Calculated properties

Task: estimate the DFT-r2SCAN result for Cs2H2FCl3 (Fmm2) (-2.4% uniaxial strain along [100]).
Answer: a-axis length 8.541 Å, b 10.04 Å, unit-cell edge length c 10.38 Å, theoretical density 2.932 g/cc, mean nearest-neighbour (NN) spacing 1.928 Å and shortest bond length from Cs to its first coordination sphere 3.469 Å

Task: estimate the DFT-PBEsol result for NaCaYF6 (#143) (remark: doubtful).
Answer: harmonic mean of the directional hole effective masses 4.535 m₀

As measured, CuI (F-43m) has a C11 of 45.1 GPa (sphalerite), a C12 of 30.7 GPa (sphalerite) and a C44 of 18.2 GPa (sphalerite).
Q: What does DFT (LDA) give for gamma-copper monoiodide?
A: The GH is 18.42 GPa, the Hill-averaged Young's modulus is 49.83 GPa, the c11 is 70.50 GPa, the c12 is 49.25 GPa and the c44 is 26.62 GPa.

Task: estimate the r2SCAN+D3(BJ)-ATM result for BaAu2O4 (#88) (-1.2% strain applied along the [001] axis).
Answer: frequency of the lowest Γ-point optical mode (negative values denote imaginary frequencies) 88.39 1/cm, ε∞ (isotropic average) 5.785 and static refractive index n(0) averaged over directions 2.405

Task: estimate the DFT-r2SCAN result for InGaP2 (#65) (under 6 GPa).
Answer: a-axis length 9.300 Å, b 9.820 Å, unit-cell edge length c 3.936 Å, theoretical density 4.555 g/cc, mean nearest-neighbour (NN) spacing 2.355 Å and shortest bond length from In to its first coordination sphere 2.450 Å

Q: What does PET-OMat-S (machine-learned potential) give for VNi5 (#12) (+1% strain applied along the [001] axis)?
A: The frequency of the lowest Γ-point optical mode (negative values denote imaginary frequencies) is 172.6 1/cm.

Task: estimate the DFT-HSE06 result for In2AlAs3 (#8) (cell parameters taken from In2AlSb3).
Answer: computed energy gap 0.00 eV

Task: estimate the DFT-HSE06 result for VP2 (vanadium diphosphide) (#12) (-1.6% strain applied along the [001] axis).
Answer: computed energy gap 0.00 eV

Q: What does SG4 give for Zn2SnSe2S2 (#5)?
A: The mean atomic volume is 23.3 Å³/atom.

In experiments on unstrained BaTiO3 (R3m), a = 5.654, c = 6.954 Å (diffraction). In experiments on unstrained BaTiO3 (perovskite, P4mm), the density is 6.02 g/cm³.
Q: What does DFT-r2SCAN give for rhombohedral barium metatitanate (-2.4% strain applied along the [1-100] axis)?
A: The unit-cell edge length c is 7.007 Å, the theoretical density is 6.027 g/cc, the mean nearest-neighbour (NN) spacing is 2.064 Å, the shortest bond length from O to its first coordination sphere is 1.874 Å, the distance from O to its farthest first-shell neighbor is 1.941 Å and the ⟨ε⊥⟩ is 0.695 %.

Task: estimate the DFT-r2SCAN result for Sc2TiAl (#225) (remark: doubtful).
Answer: heat of formation -0.25 eV atom⁻¹

Q: What does r2SCAN+rVV10 give for Hf2ZrTa3Fe6 (#65)?
A: The density of states within about 0.4 eV of the Fermi energy is 0.660 states/eV per atom, the degree of spin polarisation around EF is 28.03 % and the maximum local spin moment is 1.295 μ_B.

Q: What does DFT-HSE06 give for ZrTiMo2Si2 (#99)?
A: The computed energy gap is 0.00 eV.

Task: estimate the DFT-r2SCAN result for Hf3Au (#223).
Answer: a-axis length 5.440 Å, theoretical density 15.11 g/cc and mean nearest-neighbour (NN) spacing 2.800 Å

Q: What does DFT-r2SCAN give for BaAu2Te2 (#139)?
A: The heat of formation is -0.70 eV atom⁻¹.

Q: What does DFT (LDA) give for SrSF (C2/m) (remark: without LO-TO splitting)?
A: The highest-frequency Γ mode without LO–TO splitting is 512 1/cm.